Calculated properties

Compound; Space group; Case; Functional; Remark; Result; experimental value
Ti4AlN3 MAX phase; -; ε_biax = -2.4% in the (0001) plane; MACE-MPA-0 (machine-learned potential); -; "E_strained − E_unstrained 17.02 meV per atom; ⟨σ∥⟩ (tension positive) -10.55 GPa"; -
Sr4Ni3As; Pmm2, no. 25; -; r2SCAN; -; volume 26.4 Å^3/atom; -
ZrTeFI; R3m; -; rVV10; -; compression modulus 38 GPa; -
Pu3Al; P4mm; -; PBEsol+U; -; "density of states N(E) averaged over approximately EF ± 0.4 eV 2.469 states/eV per atom; highest spin magnetic moment among all atomic sites 3.904 Bohr magnetons"; -
Mn3Si (trimanganese silicide); Pm-3n, no. 223; pressure: 4 GPa; r2SCAN; doubtful; volume 11.1 Å^3/atom; Mn3Si (Fm-3m) at ambient pressure: volume = 11.71 Å³/atom (diffraction)
RuAl5; P4/mmm, no. 123; -; r2SCAN; doubtful; density of states N(E) averaged over approximately EF ± 0.2 eV 0.276 states/eV per atom; -
YUO4; P4/mmm, no. 123; ε_biax = +2.4% in the (001) plane; MACE-MPA-0 (machine-learned potential); -; volume 13.4 Å^3/atom; -
RuCu3Al8; C222; +3.6% biaxial strain in the (010) plane; PBEsol; -; volume 15.4 Å^3/atom; -